[DFT-PBE] double perovskite Ba2AgO6I: bulk modulus = 88 GPa
[DFT-PBE] V3GeTe5Se (Fmm2), +4.5% shear, axes [010] and [001]: harmonic mean of the directional hole effective masses = 2.268 m_0, elastic strain energy = 9.884 meV/atom, τ_shear = 3.350 GPa
[DFT-PBE] wurtzite aluminum nitride, fixed GaN cell: static k value = 10.0 [experimental value: unstrained AlN (P63mc): static permittivity 8.9 (at 1 GHz)]
[MACE-MPA-0 (machine-learned potential)] MgGeSi2O7 (C2): wavenumber of the lowest-lying optical phonon at the Brillouin zone centre (negative if imaginary) = -92.21 cm-1
[MACE-MPA-0 (machine-learned potential)] NbPtAl2 (I-4m2): wavenumber of the lowest-lying optical phonon at the Brillouin zone centre (negative if imaginary) = 111.2 cm-1
[MACE-MPA-0 (machine-learned potential)] MgZnSnSiO6 (R3): Hill shear modulus = 69.76 GPa, Young's modulus (Voigt–Reuss–Hill average) = 182.2 GPa, elastic stiffness c11 = 324.8 GPa, elastic stiffness c12 = 136.3 GPa, elastic stiffness c13 = 72.00 GPa, elastic stiffness c33 = 233.0 GPa
[r2SCAN+rVV10] Na2CoSnO4 (C2/m), (001)-plane biaxial strain: -1%: max. atomic spin moment m_s = 2.559 μ_B
[DFT-PBE] MnFe2CoNi8 (Pmm2), (010)-plane biaxial strain: -0.8%: density of states within about 0.4 eV of the Fermi energy = 0.839 states/eV per atom, spin polarisation in the vicinity of the Fermi level = -36.29 %, max. atomic spin moment m_s = 3.266 μ_B, elastic strain energy = 1.210 meV/atom, average of the two in-plane principal stresses (tension taken as positive) = -2.250 GPa
[DFT-PBEsol] HgZn3S4 (P3m1), (0001)-plane biaxial strain: -1.5%: harmonic mean of the directional hole effective masses = 0.365 m_0
[PBE+D3] Si2CO6 (C2), -2.4% uniaxial strain along [010]: harmonic mean of the directional hole effective masses = 3.074 m_0
[HSE06@PBE] Hf3ZrO8 (Pmm2), 6 GPa: calculated E_g^dir = 6.537 eV
[Vashishta (force field)] alpha-quartz silicon dioxide (P3_121): Hill shear modulus = 27.38 GPa, Young's modulus (Voigt–Reuss–Hill average) = 66.37 GPa, total energy with respect to the P3221 structure = 0.00 meV/atom, Poisson's ratio (Hill) = 0.212, v_L (polycrystal) = 5.324 km s⁻¹, v_t (polycrystal) = 3.218 km s⁻¹ [experimental value: shear modulus 45 GPa (quartz, isotropic polycrystalline average), Young's modulus 76 GPa (quartz, single crystal, whisker, tensile along whisker axis), Poisson's ratio 0.084 (single crystal, Hill average of measured single-crystal constants), longitudinal speed of sound 5900 m/s (quartz), transverse speed of sound 4.09 km/s (295 K, Voigt-Reuss-Hill average of measured elastic constants)]
[SevenNet-0 (machine-learned potential)] GaBSb2 (C2/m): mean atomic volume = 20.5 Å³ per atom
[PBE+D3(BJ)] NbMo2ReS8 (P-6m2), (0001)-plane biaxial strain: -0.8%: calculated band gap E_g = 0.00 eV
[DFT (LDA)] HfSSe (R3m), uniaxial ε_[1-100] = +2%, ε_⊥ = 0 (remark: doubtful: the gap is so narrow that the bands may be inverted): harmonic mean of the directional hole effective masses = 0.324 m_0
[DFT-PBE] scandium triiodide (P-31m) (remark: doubtful: it includes the strain energy of another functional's geometry): formation enthalpy = -1.39 eV atom⁻¹ [experimental value: ScI3 (R-3): formation enthalpy -531.7 kJ/mol, or -1.378 eV/atom (298 K)]
[DFT-PBE] A15 Ta3Ge: mean atomic volume = 17.3 Å³ per atom
[rev-vdW-DF2] NiFeSeTe (Pmm2): density of states within about 0.2 eV of the Fermi energy = 0.803 states/eV per atom, mean Fermi speed = 2.594 10⁵ m/s, spin polarisation in the vicinity of the Fermi level = 38.12 %, max. atomic spin moment m_s = 1.475 μ_B
[DFT-PBEsol] CrTeO6 (P4mm), 20 GPa (remark: doubtful: the gap is so narrow that the bands may be crossed or inverted): calculated E_g^dir = 0.069 eV
[DFT-PBE] CuCo4AlSe8 (F-43m): mean atomic volume = 18.6 Å³ per atom
[DFT-PBEsol] ThCr2B6 (Immm), -1% uniaxial deformation along [001]: density of states within about 0.2 eV of the Fermi energy = 0.348 states/eV per atom, elastic strain energy = 1.526 meV/atom, uniaxial stress (tension positive) = -5.308 GPa
[DFT-PBE] zinc blende cadmium telluride (F-43m), -1.2% uniaxial deformation along [110]: harmonic mean of the directional hole effective masses = 0.152 m_0, elastic strain energy = 0.684 meV/atom, uniaxial stress (tension positive) = -0.470 GPa [experimental value: unstrained CdTe (zincblende, F-43m): hole mass 0.66 m_e]
[DFT-PBEsol] BaSrZr2O6 (Fm-3m) (remark: doubtful): harmonic mean of the directional hole effective masses = 1.214 m_0
[DFT-PBE] Er3MnC4 (Immm): mean atomic volume = 13.3 Å³ per atom